Q: What does r²SCAN give for CaSbO2Cl (space group P21/m)?
A: The theoretical band gap is 3.75 eV.

Q: What does SOGGA11 give for RbMgH2F (space group P4/mmm) (+2.25% uniaxial strain along [110])?
A: The volume per atom is 16.7 A^3/atom.

Task: estimate the vdW-DF-cx result for Mg₄IrPdLa₂ (space group Amm2, #38).
Answer: DOS near E_F (about ±0.2 eV) 0.599 states/eV per atom

Q: What does r²SCAN give for Ag2ZnGeTe4 (space group I-4) (+1.2% shear strain between [100] and [001])?
A: The elastic strain energy is 0.320 meV per atom and the σ_shear is 0.282 GPa.

Task: estimate the HSE06 result for MoB (space group I41/amd) (+1.6% biaxial strain in the (100) plane) (remark: without LO-TO splitting).
Answer: highest-frequency Γ mode without LO–TO splitting 696 cm-1

Q: What does rMGGAC give for CuIrZrMg (space group F4̄3m, #216)?
A: The theoretical band gap is 0.00 eV.

Task: estimate the EAM (force field) result for Cu₄NiTa (space group F4̄3m, #216).
Answer: Hill-averaged shear modulus G_H 56.84 GPa, Hill-averaged Young's modulus 149.6 GPa, elastic stiffness c11 198.6 GPa, elastic stiffness c12 104.2 GPa, elastic stiffness c44 64.38 GPa and polycrystalline Poisson's ratio ν (Hill average) 0.316

Q: What does PET-OMat-S (machine-learned potential) give for B1 SrSe?
A: The directionally averaged lattice thermal conductivity κ_L at room temperature is 12.08 W/mK and the average κ_L at room temperature (isotopically pure) is 12.79 W/mK.

Task: estimate the GFN1-xTB (tight binding) result for Ga4P2AsSb (space group P3m1) (+2% uniaxial strain along [1-100], other dimensions held).
Answer: wavenumber of the lowest-lying optical phonon at the Brillouin zone centre (negative if imaginary) 31.48 cm-1

Q: What does HISS+SOC give for W2Si (space group P-3m1) (on the lattice of W2Al)?
A: The theoretical band gap is 0.00 eV.

Task: estimate the LAK result for Sn₂Ca₂GeP (space group P4mm, #99).
Answer: DOS near E_F (about ±0.2 eV) 0.330 states/eV per atom

Q: What does r²SCAN give for zircon-type LuPO4 (space group I41/amd)?
A: The volume per atom is 11.5 A^3/atom.
In experiments on it, the volume is 11.45 Å³/atom (diffraction).